DFT results

Formula & Symmetry & System & Theory & Remark & Highest-frequency Γ mode without LO–TO splitting [cm-1] & measured \\
\hline
Lu3 Ni4 Sb4 Y1 & P$\bar{4}$3m & at 12 GPa & MACE-MPA-0 (machine-learned potential) & without LO-TO splitting & 249 & - \\
TaS2 & - & sheet & DFT-PBE & without LO-TO splitting & 365 & - \\
As2 Cd3 Pd3 & Pm & - & PET-OMAD-S (machine-learned potential) & doubtful: it relaxed to a cell whose proportions differ from the given one's by over 8%; without LO-TO splitting & 237 & - \\
Ca1 P2 Zn2 & P$\bar{3}$m1 & -1% biaxial strain in the (0001) plane & DFT-PBEsol & without LO-TO splitting & 302 & - \\
HfNbN2 & P-6m2 & - & MACE-MPA-0 (machine-learned potential) & without LO-TO splitting & 542 & - \\
Ge1 Si1 & P$\bar{6}$m2 & -1% uniaxial strain along [11-20] & Tersoff (force field) & without LO-TO splitting & 503 & Si0.5Ge0.5 (diamond-type random alloy, Fd-3m): highest zone-centre phonon 490 cm⁻¹ (film, 300 K, Raman scattering) \\
Br1 Cd1 Hg1 P1 & Pmm2 & +1% uniaxial strain along [010] & MACE-MPA-0 (machine-learned potential) & without LO-TO splitting & 353 & - \\
rock-salt hafnium nitride & Fm$\bar{3}$m & - & DFT-PBE & without LO-TO splitting & 469 & - \\
Mo1 S4 W1 & - & 2D slab & Stillinger-Weber (force field) & without LO-TO splitting & 498 & - \\
Al3 As2 Sb1 & Imm2 & - & DFT-PBEsol & without LO-TO splitting & 350 & - \\
Al4 As3 P1 & Amm2 & - & r²SCAN+rVV10 & without LO-TO splitting & 408 & - \\
β-indium monoselenide & - & +0.8% biaxial strain in the (0001) plane & DFT (LDA) & without LO-TO splitting & 226 & unstrained InSe (P63/mmc): highest zone-centre phonon 227 cm⁻¹ (micro-Raman at room temperature) \\
Al2 As1 Sb1 & R3m & - & DFT-PBEsol & without LO-TO splitting & 355 & - \\
Cd1 K1 Sb1 & P4/nmm & -0.75% uniaxial strain along [110] & SevenNet-0+D3(BJ) (machine-learned potential) & without LO-TO splitting & 131 & - \\
O4 Sn1 Ti1 & Cmmm & on the lattice of GeSnO4 & rigid-ion Morse (force field) & without LO-TO splitting & 939 & - \\
In2 Ru1 & Fddd & - & MACE-MPA-0 (machine-learned potential) & without LO-TO splitting & 176 & - \\
Al1 Ga1 In2 O6 & P$\bar{6}$m2 & - & SevenNet-0+D3(BJ) (machine-learned potential) & without LO-TO splitting & 691 & - \\
Mo1 S1 Te1 & R3m & +1.2% biaxial strain in the (0001) plane & PBE+D3(BJ) & without LO-TO splitting & 405 & - \\
tetragonal strontium carbide & I4/mmm & +3% uniaxial strain along [110], other dimensions held & PBEsol+D4 & without LO-TO splitting & 1865 & unstrained SrC2 (I4/mmm): highest zone-centre phonon 1850 cm⁻¹ (powder) \\
alpha-LiAlO2 & R-3m & at 12 GPa & DFT-PBE & without LO-TO splitting & 736 & - \\
CuPt-type InGaAs$_2$ & - & +1% biaxial strain in the (0001) plane & DFT-r2SCAN & without LO-TO splitting & 246 & - \\
Pb2YTaF12 & C222 & - & PET-MAD-S 1.6 (machine-learned potential) & without LO-TO splitting & 620 & - \\
titanium dioxide & P6$_2$22 & - & DFT-PBE & without LO-TO splitting & 953 & TiO2 (rutile, P42/mnm): highest zone-centre phonon 826 cm⁻¹ (Raman-active B2g mode) \\
ScGe2SbSe5 & P3m1 & - & DFT (LDA) & without LO-TO splitting & 271 & - \\
NaLiSe2 & P3m1 & - & SevenNet-l3i5 (machine-learned potential) & without LO-TO splitting & 263 & - \\
rock-salt scandium bismuthide & - & +0.5% uniaxial strain along [111] & PET-MAD-S 1.6 (machine-learned potential) & without LO-TO splitting & 181 & - \\
cubic gallium arsenide & - & -2.4% biaxial strain in the (001) plane, other dimensions held & PET-OMat-S (machine-learned potential) & without LO-TO splitting & 269 & unstrained GaAs (F-43m): highest zone-centre phonon 267.5 cm⁻¹ (zone-centre TO phonon) \\
Bi1 Na3 O4 & I$\bar{4}$2m & - & DFT-PBE & without LO-TO splitting & 596 & - \\
3R-copper indium oxide & - & -1% biaxial strain in the (0001) plane & PET-OMat-S (machine-learned potential) & without LO-TO splitting & 630 & unstrained CuInO2 (3-layer polytype, R-3m): highest zone-centre phonon 678 cm⁻¹ (powder, Raman) \\
lanthanum yttrium oxide & P3m1 & at 10 GPa & PET-OMat-S (machine-learned potential) & without LO-TO splitting & 508 & - \\
rutile tin dioxide & - & +3.6% shear strain between [100] and [001] & DFT-PBEsol & without LO-TO splitting & 733 & unstrained SnO2 (rutile, P42/mnm): highest zone-centre phonon 776 cm⁻¹ (single crystal, B2g, Raman) \\
alpha-tin monoxide & P4/nmm & - & PBE+D3(BJ) & without LO-TO splitting & 451 & - \\